Within DFT (PBEsol), trigonal La2In2Si3Ge (#156) is found to have a volume per atom of 23 A^3/atom.
Within r²SCAN+D3(BJ), trigonal Pt3SSe2Te3 (#156) ([1-100] axis strained by +3%, remaining dimensions unchanged) is found to have an avg. NN distance rNN of 2.588 Å, a smallest first-neighbour distance of tellurium of 2.631 Å and a longest center-to-vertex distance in the Te coordination polyhedron of 2.667 Å.
Within r2SCAN meta-GGA, monoclinic Ac4Se3STe2 (#8) is found to have a directional harmonic mean hole mass ⟨1/mh*⟩⁻¹ of 0.473 mₑ and a formation energy referenced to the P-3m1 phases of Ac2S2Te and Ac2Se2Te of 5.719 meV per atom.
Within SCAN+rVV10, rhombohedral GaAlN2 (#166) (+1.5% axial strain in the [0001] direction) is found to have a strain energy Es of 3.641 meV per atom and a uniaxial stress (tension positive) of 9.786 GPa.
pyrite-type SiO2 (#205) (P = 6 GPa) was studied in vdW-DF3-opt1, where its volume per atom equals 7 A^3/atom. When SiO2 (P3221) at ambient pressure is measured, the volume is 12.55 Å³/atom (diffraction).
Within DFT (PBEsol), orthorhombic MgZn3Se3Te (#38) (+1.5% biaxial strain parallel to (001)) (remark: without LO-TO splitting) is found to have a highest optical phonon frequency at Γ of 275 cm^-1.
Within r2SCAN meta-GGA, monoclinic Ga2BAlN3As (#6) (remark: without LO-TO splitting) is found to have a highest optical phonon frequency at Γ of 858 cm^-1.
Within DFT (PBEsol), KNaLiVSe4 (I-4) is found to have a volume per atom of 27 A^3/atom.
monoclinic InAl4As2Sb3 (#8) ([010] axis strained by +2%, remaining dimensions unchanged) was studied in LMBJ, where its calculated min. direct gap equals 1.403 eV.
Within DFT (PBEsol), Hf2CAl (R3m) is found to have a compression modulus of 142 GPa.
monoclinic Ca2ZnC3N6 (#12) (P = 16 GPa) was studied in PET-MAD-S 1.6 (machine-learned potential) (remark: without LO-TO splitting), where its highest optical phonon frequency at Γ equals 2159 cm^-1.
SrGaAlS4 (P4/nbm) was studied in PET-MAD-S 1.6 (machine-learned potential) (remark: without LO-TO splitting), where its highest optical phonon frequency at Γ equals 486 cm^-1.
Within DFT (PBEsol), orthorhombic Zn3Si (#25) is found to have a density of states N(E) averaged over approximately EF ± 0.2 eV of 0.297 states/eV per atom and a ⟨vF⟩ of 11.90 10⁵ m/s.
Within r2SCAN meta-GGA, monoclinic Mg4BiAsN6 (#8) is found to have a ΔEf of -0.4 eV per atom.
orthorhombic BaSn2F6 (#71) was studied in OFR2, where its directional harmonic mean hole mass ⟨1/mh*⟩⁻¹ equals 1.922 mₑ.
Within r2SCAN meta-GGA, B20 RuGe (#198) (+2.25% biaxial strain parallel to (111)) is found to have a unit-cell parameter a of 4.908 Å, a calculated density of 9.769 g/cc, an avg. NN distance rNN of 2.458 Å, a smallest first-neighbour distance of ruthenium of 2.428 Å, a longest center-to-vertex distance in the Ru coordination polyhedron of 3.038 Å and an ε⊥ (normal to the (111) plane) of -1.232 %. Experiment gives unstrained RuGe (cubic, P213) a = 4.85 Å.
Within r²SCAN+D4, Ga4PAs3 (P-4m2) (remark: doubtful: it includes the strain energy of another functional's geometry) is found to have a ΔEf of -0.5 eV per atom.
CoRuPd4Al6 (I4/mmm) was studied in r2SCAN meta-GGA, where its ΔEf equals -0.8 eV per atom.
tetragonal Na2InPS4 (#121) was studied in r2SCAN meta-GGA, where its directional harmonic mean hole mass ⟨1/mh*⟩⁻¹ equals 1.180 mₑ.
trigonal Ge2Bi2S5 (#164) was studied in r²SCAN+rVV10, where its calculated energy gap equals 0.7 eV.
Ti2W3 (R-3m) (+2% biaxial strain in the (0001) plane) was studied in DFT-LDA, where its volume per atom equals 16 A^3/atom.
hexagonal GaAl2N3 (#186) (-1% biaxial strain parallel to (0001)) was studied in HSE03, where its calculated energy gap equals 4.4 eV. When GaAl2N3 (alloy, P63mc) is measured, the band gap is 4.87 eV (film, optical transmittance and reflectance).
Within optB86b-vdW, cubic TiAl3 (sheared by +4.5% between the [110] and [001] axes) is found to have a density of states N(E) averaged over approximately EF ± 0.2 eV of 0.596 states/eV per atom, a ⟨vF⟩ of 4.986 10⁵ m/s, a strain energy Es of 7.846 meV per atom and a shear stress of 3.588 GPa.
orthorhombic MgRuIrSn (#44) was studied in r²SCAN+SOC, where its density of states N(E) averaged over approximately EF ± 0.4 eV equals 0.418 states/eV per atom.